DFT results

LaRu4P12 (Im-3); vdW-DF2; c<sub>33</sub> 232 GPa; c<sub>44</sub> 89.0 GPa; c<sub>66</sub> 89.0 GPa
hydrated lime (No. 164); PBEsol; c<sub>33</sub> 48.8 GPa; c<sub>44</sub> 10.5 GPa; c<sub>66</sub> 36.1 GPa; vs observed: C33 33.6 GPa (portlandite, single crystal, Brillouin spectroscopy), C44 11.4 GPa (single crystal, Brillouin scattering), C66 35 GPa (single crystal, Brillouin scattering)
rhombohedral tetraboron carbide; r2SCANh; c<sub>33</sub> 557 GPa; c<sub>44</sub> 159 GPa; c<sub>66</sub> 209 GPa
zirconium nickel stannide half-Heusler; BLYP; c<sub>33</sub> 201 GPa; c<sub>44</sub> 59.6 GPa; c<sub>66</sub> 59.6 GPa
wolframite-type MgWO4 (P2/c); PBE; c<sub>33</sub> 267 GPa; c<sub>44</sub> 65.2 GPa; c<sub>66</sub> 32.6 GPa
rutile nickel difluoride (No. 136); PBE; c<sub>33</sub> 195 GPa; c<sub>44</sub> 39.4 GPa; c<sub>66</sub> 85.9 GPa; vs observed: C33 220.8 GPa (300 K, ultrasonic pulse superposition), C44 46.5 GPa (300 K, ultrasonic pulse superposition), C66 99.4 GPa (300 K, ultrasonic pulse superposition)
Ba (Im-3m); revTPSS; c<sub>33</sub> 11.9 GPa; c<sub>44</sub> 10.6 GPa; c<sub>66</sub> 10.6 GPa; vs observed: C44 9.5 GPa (single crystal)
vanadium aluminium carbide MAX phase; BLYP; c<sub>33</sub> 287 GPa; c<sub>44</sub> 129 GPa; c<sub>66</sub> 119 GPa
filled skutterudite CeFe4P12 (Im-3); revTPSS; c<sub>33</sub> 379 GPa; c<sub>44</sub> 133 GPa; c<sub>66</sub> 133 GPa
rock-salt barium monoselenide (No. 225); RPBE; c<sub>33</sub> 67.9 GPa; c<sub>44</sub> 15.8 GPa; c<sub>66</sub> 15.8 GPa
diaspore (aluminum oxide hydroxide) (No. 62); optB88-vdW; c<sub>33</sub> 258 GPa; c<sub>44</sub> 93.8 GPa; c<sub>66</sub> 124 GPa
cubic BaZrO3 (Pm-3m); vdW-DF-cx; c<sub>33</sub> 323 GPa; c<sub>44</sub> 86.7 GPa; c<sub>66</sub> 86.7 GPa
scheelite-type PbWO4 (I41/a); HSEsol; c<sub>33</sub> 102 GPa; c<sub>44</sub> 25.2 GPa; c<sub>66</sub> 42.9 GPa
Zr3Al (Pm-3m); LAK; c<sub>33</sub> 133 GPa; c<sub>44</sub> 72.1 GPa; c<sub>66</sub> 72.1 GPa
antiferroelectric orthorhombic lead hafnium oxide; r2SCAN0; c<sub>33</sub> 271 GPa; c<sub>44</sub> 83.3 GPa; c<sub>66</sub> 89.7 GPa
cubic strontium titanium oxide (No. 221); HSEsol; c<sub>33</sub> 384 GPa; c<sub>44</sub> 130 GPa; c<sub>66</sub> 130 GPa; vs observed: C44 121.5 GPa (cubic, single crystal, 298 K, adiabatic)